* VAu4 [Fmmm, #69], Vac_{Au}× (next to 12 Au), 30-site supercell: DFT (r2SCAN) mean outward displacement of first-shell atoms from the defect site -0.035 Å, max. displacement of host atoms 0.060 Å
* Mg2SnZnO4 [Pm, #6], Zn_{Mg}× (site 1 of 2), 32-atom supercell, elemental reference states: hybrid DFT (HSE06) E_f 2.3 eV
* Zr3Ni4As2Sb2 [I-42m, #121]: DFT (r2SCAN) orientationally averaged effective hole mass (harmonic average) 1.495 m₀
* Na2NiSe2 [Cmc2_1, #36]: MACE-MPA-0 (machine-learned potential) polycrystalline shear modulus in the Voigt-Reuss-Hill approximation 11.97 GPa, Hill-averaged Young's modulus 31.98 GPa, highest Gamma-point phonon wavenumber of the calculated cell 279.5 1/cm, VRH Poisson's ratio 0.336, longitudinal sound velocity v_l (polycrystalline) 3.477 km s⁻¹, transverse acoustic velocity v_T in polycrystalline form 1.728 km s⁻¹
* M-YTaO4 [C2/c], Sr substituting for Ta, 1 in 4: r2SCANh theoretical width of the largest electronic gap close to E_F 2.885 eV, theoretical electronic gap between occupied and empty levels 0.284 eV, net magnetic moment of the simulation cell (spin only) 3 μB, largest single-site spin moment (m_max) 0.601 μB; vs expt.: undoped YTaO4 (C2/c): optical gap 5.0 eV (single crystal, absorption edge from Tauc plots of polarized transmittance)
* CaAuAs [P31m, #157], V_{Au}×, 27-atom supercell, elemental reference states: optPBE-vdW (remark: doubtful: it includes the strain energy of another functional's geometry) E_f 0.4 eV
* GaBAs2 [P3m1, #156], (11-20) surface, t_film = 14.6 Å: hybrid DFT (HSE06) electron affinity 4.0 eV
* Ru2Si [C2/m], (100) surface, 9.7 Å film: PET-OMAD-S (machine-learned potential) surface energy γ 2.8 J/m^2
* Ba2MgBi2 [Cmc2_1, #36]: HSEsol theoretical E_g (direct) 0.885 eV, orientationally averaged effective hole mass (harmonic average) 0.233 m₀
* TaVGe [P-62m, #189], Sn_{V}, on 1 of 9 sublattice sites: vdW-DF2 DOS within ~0.4 eV of E_F 0.822 states/eV per atom, net magnetic moment of the simulation cell (spin only) 0.004 μB, largest single-site spin moment (m_max) 0.001 μB
* LaNi2Al5 [Immm], (010) surface, 7.0 Å film: hybrid DFT (HSE06) theoretical bandgap energy 0.0 eV
* Ca3SeC3 [P-6m2]: MACE-MPA-0 (machine-learned potential) volume per atom 19 A^3/atom
* Sr2CaLaIr [P4/mmm, #123], V_{Sr}×, 30-atom supercell, elemental reference states: r2SCAN+SOC (remark: doubtful: it includes the strain energy of another functional's geometry) E_f 1.2 eV
* CaNiGa6 [P4/mmm, #123], V_{Ga}× (9-fold site), 32-atom supercell, elemental reference states: r2SCAN+rVV10 E_f 1.3 eV
* GaAlAsSb [P1]: hybrid DFT (HSE06) theoretical width of the largest electronic gap close to E_F 1.011 eV, theoretical electronic gap between occupied and empty levels 1.011 eV
* Mg2HfSnO6 [R3, #146], V_{Sn}×, 40-site supercell: r2SCAN+rVV10 theoretical width of the largest electronic gap close to E_F 3.056 eV, theoretical electronic gap between occupied and empty levels 0.000 eV